[PBEsol] GaB₃As₃P (space group P3m1, #156): computed energy gap = 0.00 eV
[rSCAN] RbMgAuSe₂ (space group Cmme, #67): computed energy gap = 2.52 eV
[MS0] BaCu₂Al (space group R3̄m, #166): density of states N(E) averaged over approximately EF ± 0.2 eV = 0.499 states/eV per atom, average Fermi velocity = 5.966 10⁵ m/s
[r2SCAN] Ca₆Se₃TeS₂ (space group C2/m, #12): mean atomic volume = 26.2 Å^3/atom
[PBEsol] SrCa₂S₃ (space group P3̄m1, #164): computed minimum direct energy gap = 2.886 eV
[PBEsol] ordered Zn₀.₅Cd₀.₅S (space group P4/mmm, #123): computed energy gap = 0.00 eV
[vdW-DF-cx] Sr₂Ni₂Si₅Ge (space group Amm2, #38): density of states N(E) averaged over approximately EF ± 0.2 eV = 0.317 states/eV per atom
[mBEEF] C40 VSi2 (space group P6422): mean atomic volume = 12.4 Å^3/atom [experimental value: volume = 12.82 Å³/atom (diffraction)]
[HSE06] Li₂NaInCl₆ (space group R3, #146), under biaxial strain of -1.6% in the (101̄0) plane: mean atomic volume = 22.0 Å^3/atom
[PBEsol] Sb₂Al₃P₅ (space group I4̄m2, #119), at 3 GPa: mean atomic volume = 22.2 Å^3/atom
[SOGGA] ordered Cd₀.₄Zn₀.₆ (space group P3̄m1, #164), cell parameters taken from Au₂Zn₃: computed energy gap = 0.00 eV
[LDA] NaRbSeO₄ (space group I4̄, #82): computed minimum direct energy gap = 3.824 eV
[PBEsol] TiNbNi2Zn2 (space group P-3m1), +1% uniaxial strain along [1-100] (remark: without LO-TO splitting): highest phonon wavenumber at q = 0 (without LO–TO splitting) = 319 cm^-1
[MACE-MPA-0 (machine-learned potential)] Ba₂Tl₂O₅ (space group Ima2, #46): formation energy per atom = -1.72 eV atom⁻¹
[LDA+SOC] KIF₂ (space group P6₃/mmc, #194), under biaxial strain of +3% in the (101̄0) plane (remark: without LO-TO splitting): highest phonon wavenumber at q = 0 (without LO–TO splitting) = 470 cm^-1
[r2SCAN] Ti₄NbCo₃ (space group P4/mmm, #123): spin polarization near the Fermi level = 27.33 %, largest single-site spin moment (m_max) = 1.410 μ_B
[PBEsol] ZnPbSn₂Te₄ (space group P2/m, #10): Debye temperature from elastic constants = 184.7 K
[PBEsol] MoTa₂NbC₄ (space group Pmmm, #47): mean atomic volume = 10.8 Å^3/atom
[B1WC] In₂BiSbS₂ (space group Cm, #8) (remark: doubtful: it includes the strain energy of another functional's geometry): alloy formation enthalpy from the C2/m parent compounds InSbS and InBiS = 0.381 meV atom⁻¹
[HSE06] Mo₂Ru₄AgAl (space group R3̄m, #166): lowest optical phonon frequency at Γ (imaginary shown as negative) = 132.9 cm^-1
[r2SCAN+SOC] TaIr2Cu (space group I4/mmm), +1.6% biaxial strain in the (001) plane, other dimensions held: density of states N(E) averaged over approximately EF ± 0.2 eV = 0.516 states/eV per atom, average Fermi velocity = 4.957 10⁵ m/s, elastic strain energy = 12.77 meV atom⁻¹, half-trace of the in-plane stress tensor (compression negative) = 8.536 GPa
[PBEsol] RbLiZrF₆ (space group P312, #149): incompressibility = 25 GPa
[HSE06] PbCdSnS₃ (space group P3m1, #156), under biaxial strain of -0.75% in the (0001) plane: lowest optical phonon frequency at Γ (imaginary shown as negative) = 43.41 cm^-1
[r2SCAN+D3(BJ)] ordered In₀.₇₅Ga₀.₂₅Se (space group R3m, #160), -0.8% [112̄0] uniaxial strain: mean atomic volume = 28.2 Å^3/atom
[rVV10] TaNb₂S₆H₃ (space group Cm, #8), cell parameters taken from TaNb₂Se₆H₃ (remark: without LO-TO splitting): highest phonon wavenumber at q = 0 (without LO–TO splitting) = 1227 cm^-1
[SG4] SrCaPtAu (space group F4̄3m, #216): density of states N(E) averaged over approximately EF ± 0.2 eV = 0.482 states/eV per atom, average Fermi velocity = 6.867 10⁵ m/s
[SevenNet-0 (machine-learned potential)] ZrPt₈ (space group I4/mmm, #139): mean atomic volume = 16.2 Å^3/atom
[rVV10] Ca₂ScSe₃ (space group Immm, #71): formation energy per atom = -1.86 eV atom⁻¹
[Stillinger-Weber (force field)] Zn3S2Te (space group I-4m2), -1.5% uniaxial strain along [001]: elastic strain energy = 0.981 meV atom⁻¹, uniaxial stress (+ tensile, − compressive) = -0.915 GPa
[HSE06] CaRhNi (space group Imma) (remark: doubtful: it includes the strain energy of another functional's geometry): formation energy per atom = -0.30 eV atom⁻¹
[RS-DDH] Li₅HF₄ (space group R3̄m, #166): computed minimum direct energy gap = 9.322 eV
[PBEsol] Sr₂PtAl (space group R3m, #160): Debye temperature from elastic constants = 120.6 K